Simulation summary

Compound & Symmetry & Case & Theory & Result & observed \\
\hline
monoclinic Cd2MgAsClI2 & Pm, monoclinic & - & HSE06 & theoretical smallest direct gap 1.841 eV & - \\
NaRa2O6Br & Fm-3m & - & HSE06 & theoretical smallest direct gap 2.859 eV & - \\
InAl4P5 & R3m & on the lattice of InGa4P5 & HSE06 & theoretical smallest direct gap 2.833 eV & - \\
tetragonal ordered Rb0.5K0.5CaP & P4mm, tetragonal & - & WC & theoretical smallest direct gap 1.792 eV & - \\
GeZr3O8 & I-42m & - & HSE06 & theoretical smallest direct gap 5.924 eV & - \\
K2CO3 & P63/mcm & - & HSE06 & theoretical smallest direct gap 6.023 eV & - \\
Ba2BiNbO6 & C2/m & - & GW (G₀W₀@r2SCAN) & theoretical smallest direct gap 3.053 eV & Ba2BiNbO6 (double perovskite, R-3): smallest direct gap = 3.24 eV (film, UV-vis transmission and reflection) \\
In2Al2PSb2As & C2 & on the lattice of Ga2Al2PSb2As & r2SCAN & theoretical smallest direct gap 1.642 eV & - \\
monoclinic SnCdCu2S2Se2 & C2, monoclinic & biaxial ε∥ = +0.75%, (001) plane & HSE06 & theoretical smallest direct gap 0.923 eV; E_strain 0.683 meV atom⁻¹; average in-plane normal stress (+ tensile, − compressive) 0.625 GPa & - \\
rhombohedral ordered Mg0.5Cd0.5S & R3m, rhombohedral & - & B1WC & theoretical smallest direct gap 2.854 eV & - \\
monoclinic Al2Sr3As4 & C2/c, monoclinic & +1.5% equibiaxial strain in (100), other strain components zero & PBEsol+D3(BJ) & theoretical smallest direct gap 1.114 eV & - \\
orthorhombic B2PAs & Pmc21, orthorhombic & +2.4% equibiaxial strain in (001), other strain components zero & GFN1-xTB (tight binding) & theoretical smallest direct gap 2.386 eV & - \\
orthorhombic Ga3In3PAs5 & Pmm2, orthorhombic & - & HSE06 & theoretical smallest direct gap 0.740 eV; direction-averaged hole mass mh (harmonic mean) 0.110 m0 & - \\
Zn2Pb2SeS3 & Pm & - & HSE06 & theoretical smallest direct gap 2.602 eV & - \\
monoclinic CsHS & P21/m, monoclinic & - & BEEF-vdW & theoretical smallest direct gap 3.152 eV & - \\
tetragonal VBiO4 & I41/a, tetragonal & in the InVO4 lattice & HSE06 & theoretical smallest direct gap 2.808 eV & - \\
rhombohedral HgAsP & R3m, rhombohedral & - & r2SCAN & theoretical smallest direct gap 1.553 eV & - \\
β-cristobalite SiO2 & I-42d, tetragonal & applied [110]–[001] shear of +1.5% & evGW0@r2SCAN & theoretical smallest direct gap 9.472 eV & unstrained SiO2 (P42/mnm): optical gap = 8.75 eV (single crystal, 290 K, optical absorption threshold) \\
rhombohedral ordered Mg0.75Zn0.25Se & R-3m, rhombohedral & under 2.5 GPa pressure & HSE06 & theoretical smallest direct gap 2.258 eV & - \\
Cu2ZnSiS2Se2 & C2 & - & PBEsol+U & theoretical smallest direct gap 1.237 eV & - \\
rhombohedral ordered Sc0.25Al0.75N & R3m, rhombohedral & - & HSEsol & theoretical smallest direct gap 4.387 eV & - \\
hexagonal ordered Cd0.5Mg0.5O & P63/mmc, hexagonal & - & HSE06 & theoretical smallest direct gap 0.619 eV; direction-averaged hole mass mh (harmonic mean) 1.338 m0 & - \\
tetragonal ZnCdGeSe4 & I-4, tetragonal & uniaxial strain ∥ [100]: +2.4% & DD-RSH-CAM & theoretical smallest direct gap 2.109 eV & - \\
cubic PbSrF6 & Fm-3m, cubic & in the SrThF6 lattice & DD-r2SCANH & theoretical smallest direct gap 10.07 eV & - \\